Calculated properties

Q: What does PET-OMAD-S (machine-learned potential) give for HfTi$_3$O$_8$ (P2, #3) (+0.75% equibiaxial strain in (001))?
A: The volume is 10.7 Å³/atom.

Task: estimate the GGA-PBE result for Cd$_2$SnGeO$_6$ (R3, #146) (under 8 GPa).
Answer: volume 11.2 Å³/atom

Task: estimate the PET-OMat-S (machine-learned potential) result for AlBNP (P3m1).
Answer: volume 11.6 Å³/atom

Q: What does r²SCAN give for Cr$_2$Tl (I4/mmm, #139) (-3% equibiaxial strain in (001))?
A: The volume is 14.8 Å³/atom.

Q: What does PET-OMat-S (machine-learned potential) give for ZrSi$_2$O$_6$ (C222, #21)?
A: The volume is 17.4 Å³/atom.

Q: What does GGA-PBEsol give for CrFeCuIn (P4mm, #99) (under 8 GPa) (remark: not the ground state)?
A: The volume is 13.3 Å³/atom.

Task: estimate the AM05 result for rock-salt NaBr (Fm-3m).
Answer: volume 27.0 Å³/atom
In experiments on it, the volume is 26.64 Å³/atom (diffraction).

Q: What does GGA-PBEsol give for AgCu2Al (Imm2) (-1.6% uniaxial strain along [001])?
A: The volume is 13.4 Å³/atom.

Q: What does LDA give for ZrTiC$_2$ (P4/mmm, #123)?
A: The volume is 11.1 Å³/atom.

Q: What does GGA-PBEsol give for Fe$_3$Co$_4$PtPd$_4$ (Pmm2, #25) (-2.25% equibiaxial strain in (010))?
A: The volume is 12.3 Å³/atom.

Task: estimate the SevenNet-0+D3(BJ) (machine-learned potential) result for HgZn$_2$O$_3$ (R3, #146) (+2.4% equibiaxial strain in (0001)).
Answer: volume 14.2 Å³/atom

Q: What does SevenNet-0 (machine-learned potential) give for LiAg$_3$O$_2$ (R$\bar{3}$m, #166) (under 7.5 GPa)?
A: The volume is 15.3 Å³/atom.
When LiAg3O2 (Ibam) at ambient pressure is measured, the volume is 14.10 Å³/atom (diffraction).